DFT results

Formula & Symmetry & Functional & Remark & Result & experimental value \\
\hline
Al2 Fe1 I8 & C2/m, monoclinic & hybrid DFT (HSE06) & - & sizes of the largest moments within atomic spheres (Fe) 3.66 μB & - \\
Ba2 Cr2 La1 O8 Ta1 & P4/mmm, tetragonal & hybrid DFT (HSE06) & - & sizes of the largest moments within atomic spheres (Cr) 2.85 μB & - \\
Ca$_2$MgMn$_2$O$_8$·2H$_2$O & P$\bar{1}$, triclinic & hybrid DFT (HSE06) & - & sizes of the largest moments within atomic spheres (Mn) 1.56 μB & - \\
Li5 O4 V1 & P$\bar{1}$, triclinic & hybrid DFT (HSE06) & - & sizes of the largest moments within atomic spheres (V) 1.53 μB & - \\
Cl7 Po1 Zr3 & P1, triclinic & hybrid DFT (HSE06) & - & sizes of the largest moments within atomic spheres (Zr) 0.44 μB & - \\
F6 Na2 Rb1 Ti1 & Pnnm, orthorhombic & hybrid DFT (HSE06) & - & sizes of the largest moments within atomic spheres (Ti) 0.73 μB & - \\
Mg2MnO3 & Immm & hybrid DFT (HSE06) & - & sizes of the largest moments within atomic spheres (Mn) 4.19 μB & - \\
Ag3FeF7 & Cm & hybrid DFT (HSE06) & - & sizes of the largest moments within atomic spheres (Fe) 4.08 μB; sizes of the largest moments within atomic spheres (Ag) 0.30 μB; sizes of the largest moments within atomic spheres (F) 0.21 μB & - \\
Bi1 C2 Cs2 O6 & C2/m, monoclinic & hybrid DFT (HSE06) & - & sizes of the largest moments within atomic spheres (Bi) 0.18 μB & - \\
O6 Pa1 Ti2 & P$\bar{3}$1m, trigonal & hybrid DFT (HSE06) & - & sizes of the largest moments within atomic spheres (Ti) 0.31 μB & - \\
Ba4 Mn3 O12 Ti1 & R$\bar{3}$m, rhombohedral & hybrid DFT (HSE06) & - & sizes of the largest moments within atomic spheres (Mn) 2.62 μB & - \\
TmNi2SbO6 & R3 & hybrid DFT (HSE06) & 4f moments left out & sizes of the largest moments within atomic spheres (Ni) 1.70 μB & - \\
Cr1 F5 Hg1 & C2/c, monoclinic & hybrid DFT (HSE06) & - & sizes of the largest moments within atomic spheres (Cr) 2.41 μB & - \\
MnCr2VO8 & Cmmm & hybrid DFT (HSE06) & - & sizes of the largest moments within atomic spheres (Mn) 2.50 μB; sizes of the largest moments within atomic spheres (Cr) 2.10 μB; sizes of the largest moments within atomic spheres (V) 0.20 μB & - \\
Cl6 Co1 K1 Np1 & P312, trigonal & hybrid DFT (HSE06) & - & sizes of the largest moments within atomic spheres (Np) 3.70 μB; sizes of the largest moments within atomic spheres (Co) 2.70 μB & - \\
GaVO3 & Cmcm & hybrid DFT (HSE06) & - & sizes of the largest moments within atomic spheres (V) 1.58 μB & - \\
Cu1 O4 Pt1 Zn1 & Imma, orthorhombic & hybrid DFT (HSE06) & - & sizes of the largest moments within atomic spheres (Cu) 0.74 μB; sizes of the largest moments within atomic spheres (O) 0.12 μB & - \\
RaMnO2Br & Cmcm & hybrid DFT (HSE06) & - & sizes of the largest moments within atomic spheres (Mn) 3.23 μB & - \\
Cs2 Ir1 K3 O6 & C2/m, monoclinic & hybrid DFT (HSE06) & - & sizes of the largest moments within atomic spheres (Ir) 0.79 μB; sizes of the largest moments within atomic spheres (O) 0.23 μB & - \\
Cr1 La1 O6 Se1 & P$\bar{3}$1c, trigonal & hybrid DFT (HSE06) & - & sizes of the largest moments within atomic spheres (Cr) 2.41 μB & - \\
Ca2 Fe1 O6 Re1 & P2$_1$/c, monoclinic & hybrid DFT (HSE06) & - & sizes of the largest moments within atomic spheres (Fe) 3.45 μB; sizes of the largest moments within atomic spheres (Re) 0.44 μB & ordered moment 4.2 μB (monoclinic double perovskite, low-temperature phase 2, for Fe, 2 K, neutron powder diffraction), ordered moment -0.81 μB (monoclinic double perovskite, low-temperature phase 1, for Re, 2 K, neutron powder diffraction) \\
Ba1 O15 V10 & Cmce, orthorhombic & hybrid DFT (HSE06) & - & sizes of the largest moments within atomic spheres (V) 1.78 μB & - \\
Ca1 S8 Ti4 & C2/m, monoclinic & hybrid DFT (HSE06) & - & sizes of the largest moments within atomic spheres (Ti) 0.58 μB & - \\
Ca2MnSnCl8 & P2/m & hybrid DFT (HSE06) & - & sizes of the largest moments within atomic spheres (Mn) 4.51 μB & - \\